At the PBEsol level, zircon-type lutetium orthovanadate [I4₁/amd, tetragonal] shows an average volume per atom of 12.6 Å^3/atom. When LuVO4 (I41/amd) is measured, the volume is 12.80 Å³/atom (298 K, diffraction).

At the vdW-DF2 level, CsInCl3 [I4/m] shows an average volume per atom of 34.6 Å^3/atom.

According to MS2, tantalum pentachloride (TaCl₅) [C2/m, monoclinic] has an average volume per atom of 30.6 Å^3/atom. In experiments on it, the volume is 26.38 Å³/atom (193 K, diffraction).

At the r2SCAN level, cesium metavanadate (CsVO₃) [Pbcm, orthorhombic] shows an average volume per atom of 19.6 Å^3/atom. Measurements on it find a volume of 19.11 Å³/atom (diffraction).

According to r2SCAN+rVV10, copper (Cu) [Fm-3m, cubic] has an average volume per atom of 11.3 Å^3/atom. Experiment gives it a volume of 11.81 Å³/atom (diffraction).

At the vdW-DF-cx level, half-Heusler MnNiSb [F-43m, cubic] shows an average volume per atom of 16.6 Å^3/atom. Experiment gives it a volume of 17.23 Å³/atom (diffraction).

According to HSE06+D3, PbVO2(SeO3)F [Pbca] has an average volume per atom of 14.1 Å^3/atom. Measurements on PbVO2(SeO3)F (Pbca) find a volume of 14.46 Å³/atom (293 K, diffraction).

At the r2SCAN+rVV10 level, copper iron selenide (CuFeSe₂) [P-42m, tetragonal] shows an average volume per atom of 20.8 Å^3/atom. As measured, CuFeSe2 (P-42c) has a volume of 21.12 Å³/atom (diffraction).

At the LDA level, Tm2ZnS4 [Pnma] shows an average volume per atom of 21.8 Å^3/atom. In experiments on it, the volume is 23.21 Å³/atom (diffraction).

According to vdW-DF2, tantalum tetrachloride (TaCl₄) [C2/m, monoclinic] has an average volume per atom of 26.4 Å^3/atom. In the lab, it shows a volume of 24.57 Å³/atom (diffraction).

According to r2SCAN+D3, β-Ti₃Au [Pm-3n, cubic] has an average volume per atom of 16.1 Å^3/atom. Experiment gives Ti3Au (Pm-3n) a volume of 16.54 Å³/atom (diffraction).

According to HSE06+D3, sillenite-type Bi₁₂TiO₂₀ has an average volume per atom of 15.4 Å^3/atom. Experiment gives it a volume of 16.09 Å³/atom (293 K, diffraction).

At the BLYP level, alpha-ferric oxide [R-3c, rhombohedral] shows an average volume per atom of 10.4 Å^3/atom. Measurements on it find a volume of 10.09 Å³/atom (diffraction).

At the r2SCAN+D3 level, rhombohedral zinc germanate shows an average volume per atom of 13.2 Å^3/atom. Measurements on Zn2GeO4 (R-3) find a volume of 13.41 Å³/atom (diffraction).

At the PET-OMATPES (a learned potential that was trained on r2SCAN), at its own relaxed structure and not DFT's level, NaCl-type lanthanum monoselenide shows an average volume per atom of 28.3 Å^3/atom. As measured, LaSe (Fm-3m) has a volume of 27.82 Å³/atom (diffraction).

According to r2SCAN+D4, holmium phosphate (HoPO₄) [I4₁/amd, tetragonal] has an average volume per atom of 11.7 Å^3/atom. In the lab, HoPO4 (I41/amd) shows a volume of 11.86 Å³/atom (diffraction).